First-principles data

According to GGA-PBE, TaNbN2 (tantalum niobium nitride) (space group P321, no. 150) (-0.75% uniaxial strain along [1-100]) has a calculated band gap of 0.00 eV.
At the GGA-PBEsol level, indium sesquioxide (In2O3) (space group P6/mmm, no. 191) (remark: doubtful: the gap is so narrow that the bands may be crossed or inverted) shows a calculated band gap of 0.14 eV. When In2O3 (cubic, Ia-3) is measured, the band gap is 2.8 eV.
According to HSE06@PBE, CdZnSnO4 (cadmium zinc tin oxide) (space group Imma, no. 74) (-1.5% uniaxial strain along [100]) has a calculated band gap of 2.07 eV.
At the revPBE level, SrZrNi4P4 (strontium zirconium nickel phosphide) (space group C2/m, no. 12) shows a calculated band gap of 0.00 eV.
According to revTPSS, hafnium germanate (HfGeO4) (space group P-4m2, no. 115) (at 3 GPa) has a calculated band gap of 1.13 eV.
According to HSE06 hybrid DFT, ZB indium monophosphide has a calculated band gap of 1.22 eV. In experiments on it, the band gap is 1.35 eV (sphalerite, at Γ).
According to WC, Sc2GaN3 (scandium gallium nitride) (space group P-3m1, no. 164) has a calculated band gap of 0.73 eV.
At the HSE06 hybrid DFT level, Mg3BiPAs2 (space group P-6m2, no. 187) shows a calculated band gap of 0.00 eV.
According to rVV10, the Pt-Ni compound PtNi4 (space group R-3m, no. 166) (+1% biaxial strain in the (0001) plane) has a calculated band gap of 0.00 eV.
According to RPBE, NaRhO2 (space group R-3m) (on the lattice of AgRhO2) (remark: doubtful: so small a gap may close between the k-points) has a calculated band gap of 0.04 eV. In the lab, unstrained NaRhO2 (R-3m) shows a band gap of 1.8 eV (298 K, UV-vis diffuse reflectance).
At the r2SCAN meta-GGA level, Sn2ZnS3 (tin zinc sulfide) (space group P-3m1, no. 164) shows a calculated band gap of 0.00 eV.
At the HSEsol level, Cu3TaSe4 (space group P-43m) shows a calculated band gap of 2.46 eV. As measured, Cu3TaSe4 (P-43m) has a band gap of 2.35 eV.